DFT results

At the HSE06 level, Cu2InAlSe4 [I-4] shows a lattice thermal conductivity along the a axis at room temperature from the Boltzmann transport equation with HSE06 of 4.79 W/m·K, a κ_lat along the b axis at room temperature from the phonon Boltzmann equation in HSE06 of 4.79 W/m·K, a phonon thermal conductivity along c at room temperature from Boltzmann transport calculations with the HSE06 hybrid functional of 5.11 W/m·K, a phonon mean free path at which the normalized cumulative κ_L reaches 0.5 (BTE with HSE06, T = 300 K) of 155.3 nm, an isotopically pure mean κ_L at room temperature (HSE06, BTE) of 4.92 W/m·K and a four-phonon scattering fraction for heat-carrying phonons at room temperature (BTE, HSE06) of 16.7 %.

At the r2SCAN+rVV10 level, BiSbSe2Te [R3m] shows an average volume per atom of 30.1 Å^3/atom.

According to r2SCAN+U, Cu5O13TlV3 [P-1] has a D_calc of 5.47 g/cm^3 and an E_hull (compound itself excluded from the hull) of 3 meV atom⁻¹.

At the r2SCAN level, Ir3Mg [P63/mmc] shows an average volume per atom of 14.5 Å^3/atom.

At the HSE06 level, Hg2CdSe3 [Cc] (temperature: 300) shows a largest principal value of the lattice thermal conductivity tensor at room temperature (HSE06, phonon BTE) of 0.91 W/m·K, an isotopically pure mean κ_L at room temperature (HSE06, BTE) of 0.86 W/m·K, a four-phonon scattering fraction for heat-carrying phonons at room temperature (BTE, HSE06) of 34.0 %, a phonon mean free path at which the normalized cumulative κ_L reaches 0.5 (BTE with HSE06, T = 300 K) of 39.5 nm, a lattice thermal conductivity along the a axis at room temperature from the Boltzmann transport equation with HSE06 of 0.91 W/m·K and a κ_lat along the b axis at room temperature from the phonon Boltzmann equation in HSE06 of 0.79 W/m·K.

At the r2SCAN level, B2 AuCd [Pm-3m] shows a formation energy from the elements of -0.21 eV atom⁻¹. In experiments on it, the formation enthalpy is -0.196 eV/atom.

According to r2SCAN, Ag2Pd [C2/m] has a phonon-limited electrical resistivity at room temperature in the lowest-resistivity direction of 1.94 μΩ·cm.

According to r2SCAN, B2CErRh2 [I4/mmm] has an average volume per atom of 12.1 Å^3/atom.

At the r2SCAN level, Zr3ZnO [Imma] shows a D_calc of 6.88 g/cm^3, a cohesive energy (E_coh) of 5.50 eV atom⁻¹ and a Fermi-level density of states of 0.867 per eV per atom.

At the r2SCAN level, Ho3S7Sc2 [Cm] (remark: 4f moments left out) shows a net magnetization of 0.00 μB per atom.

At the r2SCAN level, the (001) surface plane of AgGa5Se8 [P-42m] shows an E_vac − E_VBM of 5.17 eV.

At the r2SCAN level, the (001) surface plane of Ir4Mg3Ta [P4/mmm] shows a surface energy of 2.17 J/m2.

According to r2SCAN+rVV10, Ho2O2S [P-3m1] has an average volume per atom of 16.0 Å^3/atom.

At the r2SCANh level, Ba2O7V2 [P-1] (remark: without LO-TO splitting) shows a highest-frequency Γ mode without LO–TO splitting of 955 1/cm.

At the r2SCAN, from the optical spectrum level, BaMg6Zn2 [P4/mmm] shows a Drude plasma frequency of 5.59 eV.

At the optB86b-vdW level, laitakarite (Bi4Se3) [R-3m] shows a formation energy from the elements of -0.27 eV atom⁻¹.

At the HSE06 with spin-orbit coupling where it matters, at 300 K level, Cl5Sb [P63/mmc] shows a density of states effective mass for electrons m_de with the HSE06 hybrid functional of 0.47 m0.

According to r2SCAN, Bi2Ti3 [R-3m] has an average volume per atom of 21.6 Å^3/atom.

According to r2SCANh, defect chalcopyrite Ga2Te4Zn has a high-frequency dielectric constant ε_∞ of 8.31, a wavenumber of the lowest optical phonon at the Γ point of 63 1/cm and a highest phonon frequency at Γ with the non-analytical term correction of 226 1/cm.

At the a search for other structures (HSE06, from learned potentials' guesses) level, LiNb2O5 [Cmcm] shows an energy of the lowest-lying other polymorph found by crystal structure prediction with respect to the given structure of 7 meV atom⁻¹.

According to r2SCAN, the (110) surface plane of Ag4Ga4Sr3 [Immm] has a surface energy of 0.76 J/m2.

At the r2SCAN level, Al2O7Ra4 [P21/c] shows a net magnetization of 0.00 μB per atom.

According to r2SCAN, the (110) surface plane of AuGd [Cmcm] has a work function φ of 3.78 eV.

At the r2SCAN+rVV10 level, BiRhTe [P213] shows a r2SCAN Boltzmann-transport lattice thermal conductivity κ_l along the best-conducting direction at room temperature of 10.92 W/m·K.